Simulation summary

AsLiMn (No. 129), neutral antisite Li on the As sublattice, 24-atom simulation cell by DFT (PBEsol) → average outward displacement of the defect's nearest neighbors 0.087 angstrom, largest atomic shift in the host crystal 0.239 angstrom
PSi, two-dimensional crystal by hybrid DFT (HSE06) → calculated band gap 2.65 eV
OTeV (No. 65) by SevenNet-0 (machine-learned potential) → mean atomic volume 18.3 Å^3/atom
As2Se3 (No. 166), two-dimensional crystal, 3L by DFT (LDA) → cleavage energy 0.32 J/m2
zinc-blende CdS(110) surface (No. 216), 16.7 Å thick film by DFT (PBE) → avg. NN distance r_NN 2.526 angstrom, film thickness (nucleus to nucleus) 14.95 angstrom, minimum interatomic distance 2.478 angstrom
Zn6SSe3Te2 (P3m1), neutral Zn vacancy (site 5 of 6), 36-atom cell by vdW-DF-cx (remark: doubtful: the moment doesn't fit the electron count, so bands are partly filled on this k-mesh) → net magnetic moment of the simulation cell (spin only) 0.737 μ_B, largest local magnetic moment (spin contribution) 0.202 μ_B
NaLiTaNbO6 (R3) by DFT (PBEsol) → transverse sound velocity v_t of the polycrystalline aggregate 3.461 km s⁻¹, θ_D from elastic constants 509.5 K
N3Nb2Ta (No. 38), neutral missing Ta atom, vs. pure elements, 30 atoms/cell by DFT (PBEsol) → formation energy 3.63 eV
D019 Co3Mo(0001) surface, 4.1 Å thick film by MACE-MPA-0 (machine-learned potential) → specific surface energy 2.41 J/m2
fluorite-type CoSi2 (Fm-3m) by optB86b-vdW (remark: doubtful: it includes the strain energy of another functional's geometry) → ΔH_f -0.46 eV atom⁻¹ [lab value: formation enthalpy -98.7 kJ/mol (powder, 298 K, Knudsen effusion mass spectrometry)]
Hf4CN3 (Cmmm), Zr substituting for Hf (next to 2 C and 4 N), 25% Zr by r2SCAN+rVV10 → average DOS within approximately ±0.4 eV of the Fermi level 0.252 states/eV per atom
MoSi2Ti (No. 11) by DFT (PBEsol) → average DOS within approximately ±0.2 eV of the Fermi level 0.547 states/eV per atom
SSeTi2 (No. 44) by PET-MAD-S 1.6 (machine-learned potential) → mean atomic volume 16.0 Å^3/atom
As3Bi2In12P6Sb (No. 1) by revPBE (remark: doubtful: it includes the strain energy of another functional's geometry) → ΔH_f -0.15 eV atom⁻¹
2H-AgCoO2 by DFT (LDA) (remark: doubtful: the gap is so narrow that the bands may be crossed or inverted) → calculated band gap 0.10 eV
B5CLa(110) surface (No. 99), 5.9 Å thick film by PET-MAD-S 1.6 (machine-learned potential) → specific surface energy 2.28 J/m2